Computed values

Compound, Space group, Case, Functional, Remark, Result, experiment
Sr3LaBiSe3, I-43m, -, r2SCAN, -, bulk elastic modulus 45 GPa, -
TaO(AsO4), Cmc21, -, r2SCAN, -, ρ 5.11 g cm⁻³; energy relative to competing phases -60 meV atom⁻¹; cohesive energy Ec 5.80 eV/atom, -
Hf2Fe3Si, P63/mmc, -, r2SCAN, -, ρ 10.80 g cm⁻³; energy relative to competing phases -13 meV atom⁻¹; cohesive energy Ec 5.71 eV/atom; total DOS at the Fermi energy 0.35 per eV per atom, -
ordered NaBa1.5Ca2.5B3N6(010) slab, "P2/m, #10", -, r2SCAN, may be polar, γ_surf 1.21 J/m^2, -
Pd-Cu-Hg compound Pd2Cu5Hg2, "Cmmm, #65", -, r2SCAN, -, theoretical VBM–CBM gap 0.00 eV, -
Th-Ir-Pt-Ga compound Th2Ir2Pt4Ga, "C2/m, #12", -, r2SCAN, -, cell volume per atom 18.6 Å³ per atom, -
LiGdHg16Be2Se20, P-4, (101) surface, r2SCAN, perhaps lowered by a distortion, γ_surf 0.27 J/m^2, -
lanthanum iridium oxide La2Ir2O7, "Imma, #74", -, r2SCAN, -, largest atomic magnetic moment 0.34 μB; Js 0.00 T; magnitude of the spin polarization at the Fermi level 0.00 %; E(lowest non-FM order) − E(FM) -6 meV per magnetic atom, -
SiC53, "F-43m, #216", -, HSE06, -, theoretical VBM–CBM gap 4.99 eV, -
Sc-Ag compound ScAg12, "Im-3, #204", (100) surface plane, r2SCAN, -, γ_surf 1.00 J/m^2, -
wurtzite BeSe, P63mc, -, G₀W₀@r2SCAN (with r2SCAN's spin-orbit coupling added), -, smallest direct bandgap in single-shot GW (G₀W₀) with spin–orbit effects 5.58 eV; theoretical difference between the direct and fundamental band gaps (G0W0+SOC) 0.87 eV, -
Sr10Sb2Te7, "Cmcm, #63", "neutral V_Te, Te-rich chemical potentials", r2SCAN+rVV10, -, defect formation enthalpy ΔHf 4.55 eV, -
Ru11TcO47Br, "P1, #1", -, optB86b-vdW, -, cell volume per atom 16.1 Å³ per atom, -
Pd-Sn compound PdSn2, "I4_1/acd, #142", -, r2SCAN, -, shear elastic modulus 33 GPa; tensile modulus 89 GPa, -
Ag2MoO4, Fd-3m, -, r2SCAN+U+rVV10, -, shear elastic modulus 13 GPa; tensile modulus 38 GPa, -
titanium rhenium oxide Ti5Re2O14, "P2_1/c, #14", -, r2SCAN, -, formation energy from the elements -2.81 eV/atom, -
calcium niobium oxide Ca7Nb2O12, "P2/c, #13", -, r2SCAN, -, net magnetic moment μ 0.00 μB per atom, -
lead tin telluride Pb2Sn7Te10, "P4/mmm, #123", (001) surface plane, r2SCAN+rVV10, -, γ_surf 0.25 J/m^2, -
ordered MgSn0.5Ge2.5Se6, "P312, #149", -, r2SCAN, -, cell volume per atom 25.6 Å³ per atom, -
Gd2V2O2Se3, "R-3m, #166", -, r2SCAN, -, formation energy from the elements -2.29 eV/atom, -
manganese niobium oxide MnNbO5, "P4/n, #85", -, r2SCAN+rVV10, -, cell volume per atom 12.4 Å³ per atom, -
zinc orthogermanate(21-31) slab, "R-3, #148", against: CdTe, "band alignment (HSE06, as a correction to r2SCAN+rVV10)", about 0.3 eV more on a face of like energy, HSE06 valence band offset (hole barrier) from CdTe at the most stable surface 2.54 eV, -
K2AgSbTe3, "P2_13, #198", -, r2SCAN+rVV10, -, net magnetic moment μ 0.00 μB per atom, -
magnesium molybdate, "P-1, #2", -, r2SCAN, -, mean linear thermal expansion coefficient at 300 K within the full quasi-harmonic approximation (r2SCAN) 11.2 ppm/°C; percentage of the positive CTE contribution offset by negative-Grüneisen modes at 300 K (r2SCAN) 2 %, -
rhombohedral Sb2Te3, R-3m, -, r2SCAN+rVV10, -, bulk elastic modulus 31 GPa, "bulk modulus 30.2 GPa (powder, high-pressure X-ray diffraction)"
ruthenium tantalum oxide RuTaO4, "Cmmm, #65", -, r2SCAN, -, formation energy from the elements -2.14 eV/atom, -
CsZr2(AsO4)3, R-3c, -, HSE06, -, theoretical VBM–CBM gap 6.66 eV, -
boron monoarsenide, "R3m, #160", -, HSE06+D3, -, theoretical VBM–CBM gap 1.78 eV, "BAs (cubic, F-43m): band gap 1.81 eV"
BaPb4Bi5Cu5O10Se5, P4/n, -, r2SCAN+rVV10, -, formation energy from the elements -1.02 eV/atom, -
neodymium nickel antimonide NdNiSb2, "P4/nmm, #129", (101) surface plane, r2SCAN, "on (101), C next to Nd, Ni and Sb, O to Nd", "dissociative adsorption barrier of gas-phase CO (r2SCAN) 0.25 eV; Ea(CO* dissociation, r2SCAN) 1.96 eV; r2SCAN saddle-point energy for CO dissociation 0.25 eV", -
ordered AlGe0.5Si0.5SbO6(010) slab, "Cmm2, #35", -, r2SCAN+rVV10, -, semilocal IP 8.21 eV; electron affinity χ from a semilocal functional 5.11 eV, -
SrAg2GeS4, "I222, #23", elements: metals, r2SCAN+rVV10, -, lowest formation energy of an AB + BA antisite defect pair 0.90 eV, -